Computed values

Within GGA-PBEsol, tetragonal La3FeAl2O9 (space group P4/mmm) (+0.8% (001) biaxial strain) is found to have a length of lattice vector a of 3.803 Å, a c-axis length of 11.32 Å, a mass per unit volume of 6.800 g/cm3, a ⟨dNN⟩ of 2.045 Å, a smallest first-neighbour distance of aluminum of 1.867 Å and a distance from aluminum to the furthest atom in its first coordination sphere of 1.901 Å.
Within DFT-LDA, orthorhombic titanium orthosilicate (TiSiO4) (space group Cmmm) is found to have a length of lattice vector a of 6.194 Å, a unit-cell edge length b of 6.242 Å, a c-axis length of 2.770 Å, a mass per unit volume of 4.340 g/cm3 and a ⟨dNN⟩ of 1.813 Å.
tetragonal SnGeTe2 (space group P4/mmm) was studied in GGA-PBEsol, where its length of lattice vector a equals 4.313 Å, its c-axis length equals 6.101 Å, its mass per unit volume equals 6.534 g/cm3 and its ⟨dNN⟩ equals 3.050 Å.
trigonal MoReS2Se2 (space group P3m1) (pressurized to 4.5 GPa) was studied in PBE+D3(BJ), where its length of lattice vector a equals 3.135 Å, its c-axis length equals 11.94 Å, its mass per unit volume equals 8.236 g/cm3, its ⟨dNN⟩ equals 2.424 Å, its smallest first-neighbour distance of molybdenum equals 2.383 Å and its distance from molybdenum to the furthest atom in its first coordination sphere equals 2.505 Å.
orthorhombic CsO3Cl (space group Pmn21) (+1.5% (100) biaxial strain) was studied in GGA-PBE, where its length of lattice vector a equals 6.483 Å, its unit-cell edge length b equals 4.780 Å, its c-axis length equals 7.003 Å, its mass per unit volume equals 3.311 g/cm3, its ⟨dNN⟩ equals 1.869 Å and its smallest first-neighbour distance of chlorine equals 1.510 Å. Experimentally, unstrained CsO3Cl (R3m) has a density of 3.57 g/cm³.
Within PBE+D3(BJ), Mo2V2S5Se3 (space group P3m1) (+1.6% uniaxial strain along [1-100]) is found to have a length of lattice vector a of 3.229 Å, a c-axis length of 24.19 Å, a mass per unit volume of 5.305 g/cm3, a ⟨dNN⟩ of 2.402 Å, a smallest first-neighbour distance of molybdenum of 2.397 Å and a distance from molybdenum to the furthest atom in its first coordination sphere of 2.534 Å.
FeNbO4 (space group Cmmm) (+2% biaxial strain in the (001) plane) was studied in GGA-PBEsol (remark: not the ground state), where its length of lattice vector a equals 6.659 Å, its unit-cell edge length b equals 6.833 Å, its c-axis length equals 2.995 Å, its mass per unit volume equals 5.185 g/cm3, its ⟨dNN⟩ equals 1.995 Å and its smallest first-neighbour distance of niobium equals 1.990 Å.
hexagonal Co3Si (space group P63/mmc) (without spin polarization) was studied in GGA-PBEsol, where its length of lattice vector a equals 4.886 Å, its c-axis length equals 3.903 Å, its mass per unit volume equals 8.433 g/cm3 and its ⟨dNN⟩ equals 2.407 Å. Experiment gives Co3Si (P63/mmc) a = 4.98, c = 4.07 Å (powder).
tetragonal GaAl2As3 (space group I-4m2) (-1% (001) biaxial strain) was studied in GGA-PBE, where its length of lattice vector a equals 4.021 Å, its c-axis length equals 17.33 Å, its mass per unit volume equals 4.129 g/cm3, its ⟨dNN⟩ equals 2.474 Å, its smallest first-neighbour distance of aluminum equals 2.471 Å and its distance from aluminum to the furthest atom in its first coordination sphere equals 2.475 Å.
Within GGA-PBE, rhombohedral CoNiSi2As2 (space group R3m) is found to have a length of lattice vector a of 4.082 Å, a c-axis length of 18.54 Å, a mass per unit volume of 6.027 g/cm3, a ⟨dNN⟩ of 2.386 Å, a smallest first-neighbour distance of silicon of 2.337 Å and a distance from silicon to the furthest atom in its first coordination sphere of 2.917 Å.
orthorhombic barium metaplumbate (BaPbO3) (space group Imma) was studied in r²SCAN, where its length of lattice vector a equals 6.053 Å, its unit-cell edge length b equals 8.547 Å, its c-axis length equals 6.128 Å, its mass per unit volume equals 8.224 g/cm3, its ⟨dNN⟩ equals 2.278 Å and its smallest first-neighbour distance of oxygen equals 2.175 Å. Experimentally, it has a = 6.007, b = 8.476, c = 6.063 Å (diffraction, on the paper's own axes). Experimentally, BaPbO3 (perovskite, Pm-3m) has a density of 8.3 g/cm³.
Within GGA-PBEsol, W2MoCo (space group Fm-3m) is found to have a length of lattice vector a of 6.123 Å, a mass per unit volume of 15.12 g/cm3, a ⟨dNN⟩ of 2.651 Å, a smallest first-neighbour distance of molybdenum of 2.651 Å and a distance from molybdenum to the furthest atom in its first coordination sphere of 2.651 Å.